Calculated properties

When Ni₂Ru₂WNb (Imm2) is calculated with r²SCAN, the cell volume per atom is 13.7 Å3/atom. We ran r²SCAN on TaWO5 (C2/c) and found that its cell volume per atom is 12.1 Å3/atom. We ran HSE on SnAu₅ (P2/m) (remark: doubtful) and found that its cell volume per atom is 18.4 Å3/atom. In the lab, SnAu5 (R32) shows a volume of 17.88 Å³/atom (diffraction). When Pt₂Hf (I4/mmm) is calculated with GGA-PBEsol, the cell volume per atom is 16.9 Å3/atom. We ran r2SCAN+D3(BJ)-ATM on CS₁₄ (R3̄m) (P = 4.5 GPa) and found that its cell volume per atom is 20.9 Å3/atom. As measured, CS14 (R-3m) at ambient pressure has a volume of 25.30 Å³/atom (diffraction). We ran DFT-LDA on VCdBr4 (C2/m) (spins parallel) and found that its cell volume per atom is 25.0 Å3/atom. When Nb3CoBi (P21/m) is calculated with GGA-PBEsol, the cell volume per atom is 18.1 Å3/atom. When IrCo₂TiSi₅ (P3m1) is calculated with PET-OMat-S (machine-learned potential), the cell volume per atom is 14.3 Å3/atom. When Bi₄Zn₂Sr₂CaBa (Cm) is calculated with r²SCAN, the cell volume per atom is 34.1 Å3/atom. When CdHg3Te4 (Amm2) is calculated with GGA-PBEsol, the cell volume per atom is 34.4 Å3/atom. When Al₆InP₇ (R3m) (+2% uniaxial strain parallel to [112̄0]) is calculated with SevenNet-l3i5 (machine-learned potential), the cell volume per atom is 21.7 Å3/atom. We ran PET-OMat-S (machine-learned potential) on La2Zr2O7 (Fd-3m) (-1.2% biaxial strain in the (111) plane) and found that its cell volume per atom is 14.3 Å3/atom. In the lab, unstrained La2Zr2O7 (Fd-3m) shows a volume of 14.35 Å³/atom (diffraction).